First-principles data

With r2SCAN meta-GGA, we obtain for LiHgSeI (space group R3m, no. 160) a lattice constant a of 4.430 Å, a lattice constant c of 21.79 Å, a density of 5.561 g/cm³ and a mean distance to the nearest neighbour of 2.620 Å.

Calculations on wolframite-type scandium orthoniobate (+1% uniaxial deformation along [001]) with r2SCAN meta-GGA yield a lattice constant a of 4.799 Å, a lattice constant b of 5.681 Å, a lattice constant c of 5.144 Å, a density of 4.782 g/cm³, a mean distance to the nearest neighbour of 1.945 Å and a shortest distance from O to its first shell of neighbours of 1.882 Å.

Calculations on Rb2Ag2SeTe (space group P-6m2, no. 187) with r2SCAN meta-GGA yield a lattice constant a of 4.704 Å, a lattice constant c of 10.06 Å, a density of 5.107 g/cm³ and a mean distance to the nearest neighbour of 3.022 Å.

Calculations on 3R-molybdenum(IV) selenide (+2.4% (0001) biaxial strain) with r2SCAN+D3(BJ) yield a lattice constant a of 3.385 Å, a lattice constant c of 19.17 Å, a density of 6.649 g/cm³, a mean distance to the nearest neighbour of 2.544 Å, a shortest distance from Mo to its first shell of neighbours of 2.544 Å and a longest distance from Mo to its first shell of neighbours of 2.545 Å. As measured, unstrained MoSe2 (3-layer polytype, R3m) has a = 3.292, c = 19.392 Å (powder). As measured, unstrained MoSe2 (P63/mmc) has a density of 6.9 g/cm³.

With r2SCAN meta-GGA, we obtain for VIrCo (space group P63/mmc) a lattice constant a of 4.039 Å, a lattice constant c of 5.222 Å, a density of 13.60 g/cm³ and a mean distance to the nearest neighbour of 2.425 Å.

Calculations on ordered Ba0.75Sr0.25 (space group Fm-3m, no. 225) with r2SCAN meta-GGA yield a lattice constant a of 10.01 Å, a density of 3.309 g/cm³ and a mean distance to the nearest neighbour of 4.334 Å.

With r2SCAN meta-GGA, we obtain for Al4N3P (space group P3m1, no. 156) (9 GPa) a lattice constant a of 3.214 Å, a lattice constant c of 10.59 Å, a density of 3.170 g/cm³, a mean distance to the nearest neighbour of 1.916 Å, a shortest distance from Al to its first shell of neighbours of 1.870 Å and a longest distance from Al to its first shell of neighbours of 1.926 Å.

Calculations on Sn2GeSi5 (space group P3m1) with r2SCAN meta-GGA yield a lattice constant a of 4.051 Å, a lattice constant c of 13.44 Å, a density of 3.916 g/cm³, a mean distance to the nearest neighbour of 2.454 Å, a shortest distance from Ge to its first shell of neighbours of 2.413 Å and a longest distance from Ge to its first shell of neighbours of 2.464 Å.

With r2SCAN meta-GGA, we obtain for KAuO2 (space group Cmcm) (+1.5% biaxial strain in the (001) plane) a lattice constant a of 4.295 Å, a lattice constant b of 12.17 Å, a lattice constant c of 5.986 Å, a density of 5.690 g/cm³, a mean distance to the nearest neighbour of 2.183 Å and a shortest distance from O to its first shell of neighbours of 2.007 Å. Experiment gives unstrained KAuO2 (Pmmm) a density of 7.06 g/cm³ (X-ray powder diffraction).

With r2SCAN meta-GGA, we obtain for Ba2AuIn3 (space group Cm, no. 8) a lattice constant a of 11.91 Å, a lattice constant b of 5.067 Å, a lattice constant c of 8.382 Å, a density of 7.253 g/cm³, a mean distance to the nearest neighbour of 3.127 Å and a β of the conventional cell of 132.4 °.

With r2SCAN meta-GGA, we obtain for Rb2KTcO4 (space group I-4, no. 82) (10 GPa) a lattice constant a of 6.221 Å, a lattice constant c of 6.768 Å, a density of 4.715 g/cm³, a mean distance to the nearest neighbour of 2.100 Å, a shortest distance from Rb to its first shell of neighbours of 2.611 Å and a longest distance from Rb to its first shell of neighbours of 2.728 Å.

Calculations on V2CuAl (space group I4/mmm, no. 139) with r2SCAN meta-GGA yield a lattice constant a of 3.546 Å, a lattice constant c of 8.291 Å, a density of 6.129 g/cm³ and a mean distance to the nearest neighbour of 2.508 Å.

Calculations on Ge3Se4O2 (space group P1, no. 1) (+1.2% (010) biaxial strain) with r2SCAN meta-GGA yield a lattice constant a of 6.019 Å, a lattice constant b of 5.980 Å, a lattice constant c of 6.837 Å, a density of 4.420 g/cm³, a mean distance to the nearest neighbour of 2.043 Å and a shortest distance from Ge to its first shell of neighbours of 1.772 Å.

Calculations on Pb5SSe3Te (space group I4mm, no. 107) with r2SCAN meta-GGA yield a lattice constant a of 4.394 Å, a lattice constant c of 31.47 Å, a density of 7.831 g/cm³ and a mean distance to the nearest neighbour of 2.952 Å.

Calculations on In5N4P (space group R3m, no. 160) (10 GPa) with r2SCAN meta-GGA yield a lattice constant a of 3.543 Å, a lattice constant c of 44.47 Å, a density of 6.811 g/cm³, a mean distance to the nearest neighbour of 2.151 Å, a shortest distance from P to its first shell of neighbours of 2.403 Å and a longest distance from P to its first shell of neighbours of 2.481 Å.

Calculations on anhydrite (CaSO4) (space group Cmcm) with r2SCAN meta-GGA yield a lattice constant a of 7.006 Å, a lattice constant b of 6.204 Å, a lattice constant c of 7.011 Å, a density of 2.967 g/cm³, a mean distance to the nearest neighbour of 1.624 Å and a shortest distance from S to its first shell of neighbours of 1.479 Å. Experiment gives CaSO4 (Cmcm) a = 6.992, b = 6.241, c = 7 Å (diffraction, on the paper's own axes) and a density of 2.98 g/cm³ (anhydrite, from specific gravity).